{"formula": "TiNb2Ru2N5", "sg": "P3m1, #156", "xc": "r2SCAN+SOC", "cell volume per atom [Å3/atom]": 10.5}
{"formula": "TeBr3", "sg": "Cm, #8", "case": "at p = 1.5 GPa", "xc": "HSE06+D3", "cell volume per atom [Å3/atom]": 31.8}
{"formula": "LiSrCuF6", "sg": "P312, #149", "case": "+1.5% uniaxial deformation along [1-100]", "xc": "GGA-PBEsol", "frequency of the lowest Γ-point optical mode (negative values denote imaginary frequencies) [cm⁻¹]": 83.21}
{"formula": "Al5C3N", "sg": "P6_3mc, #186", "case": "(10-10) biaxial strain, ε = -3%", "xc": "GGA-PBEsol", "remark": "without LO-TO splitting", "highest Γ-point phonon frequency [cm⁻¹]": 932, "experiment": "unstrained Al5C3N (P63mc): highest zone-centre phonon = 855 cm⁻¹ (powder, Raman backscattering)"}
{"formula": "YAlO3 (yttrium orthoaluminate)", "sg": "Imma, #74", "case": "-1% uniaxial deformation along [100]", "xc": "DD-r2SCANH+SOC", "calculated Eg [eV]": 7.23}
{"formula": "Na2Ga2Se3Te", "sg": "C2, #5", "xc": "GGA-PBEsol", "remark": "without LO-TO splitting", "highest Γ-point phonon frequency [cm⁻¹]": 249}
{"formula": "HfTa2W3", "sg": "Cmm2", "case": "on the lattice of TiTa2W3", "xc": "HSE", "calculated Eg [eV]": 0.00}
{"formula": "Rb2Mg2PAs", "sg": "P4mm, #99", "xc": "HSE", "calculated Eg [eV]": 2.03}